Compound & Space group & System & Functional & Remark & Result & observed \\
\hline
HgNaFrS$_2$ & I$\bar{4}$m2, tetragonal & - & PBEsol & - & C$_{13}$ 14.21 GPa; C$_{33}$ 33.29 GPa; C$_{44}$ 10.20 GPa; Poisson's ratio from the Hill-averaged bulk and shear moduli 0.266; speed of sound (longitudinal, polycrystalline) 2.630 km/s; isotropic aggregate V$_S$ 1.485 km/s & - \\
zincblende SiGe & F$\bar{4}$3m, cubic & shear strain of +1.5% between the [001] and [110] directions & GLLB-SC & - & calculated direct gap E$_g$,dir 2.154 eV & - \\
Zn$_2$Mg$_3$Se$_5$ & I$\bar{4}$m2, tetragonal & - & PBEsol & - & formation energy from the elements -0.99 eV atom⁻¹ & - \\
Mg$_3$CdO$_4$ & R$\bar{3}$m, rhombohedral & - & r²SCAN & without LO-TO splitting & highest Γ-point phonon frequency 640 cm^-1 & - \\
LiLaOSe & P4/nmm, tetragonal & - & r²SCAN & - & formation energy from the elements -2.69 eV atom⁻¹ & - \\
CdHgZn2S4 & Cm & at 2 GPa & HSE06 & - & mean atomic volume 22.1 Å^3/atom & - \\
TaK$_2$FrO$_4$ & I$\bar{4}$2m, tetragonal & - & MS1 & - & formation energy from the elements -2.32 eV atom⁻¹ & - \\
hafnium silicate & P6$_3$mc, hexagonal & at the lattice parameters of TiSiO$_4$ & HSE06 & - & calculated direct gap E$_g$,dir 6.505 eV & - \\
iron monosilicide & Pm$\bar{3}$m, cubic & -1% (111) biaxial strain & PET-MAD-S 1.6 (machine-learned potential) & without LO-TO splitting & highest Γ-point phonon frequency 370 cm^-1 & unstrained FeSi (cubic, P213): highest zone-centre phonon 466 cm⁻¹ (single crystal, 20 K, infrared reflectivity with Kramers-Kronig analysis) \\
CdMgSSe & R3m & - & r²SCAN & - & cell length a 4.175 angstrom; cell length c 40.89 angstrom; crystallographic density D$_x$ 3.998 g/cm^3; nearest-neighbor distance averaged over all atoms 2.517 angstrom; minimum first-shell coordination distance d$_{min}$ of Cd 2.554 angstrom; first-shell Cd bond distance (max.) 2.648 angstrom & - \\
ZrGa & P4/mmm & - & LDA & - & DOS within ~0.2 eV of E$_F$ 0.644 states/eV per atom; mean Fermi speed 5.639 10⁵ m/s & - \\
CdInGaSe2Te2 & C2 & at 3 GPa & r²SCAN & - & ε$_s$ 10.7 & - \\
barium pyrophosphate & C2/m, monoclinic & - & BEEF-vdW & - & softest optical mode frequency at q = 0 (negative if unstable) -50.30 cm^-1 & - \\
Rh$_3$Nb & Pm$\bar{3}$m, cubic & -3% (111) biaxial strain, out-of-plane dimension fixed & r²SCAN & doubtful & strain energy E$_s$ 60.88 meV atom⁻¹ & - \\
V$_2$Nb$_4$CN & P$\bar{3}$m1, trigonal & - & MACE-MPA-0 (machine-learned potential) & - & formation energy from the elements -0.34 eV atom⁻¹ & - \\
SnCa$_3$F$_2$ & Cmcm, orthorhombic & +1.6% (001) biaxial strain, out-of-plane dimension fixed & r²SCAN & without LO-TO splitting & highest Γ-point phonon frequency 397 cm^-1 & - \\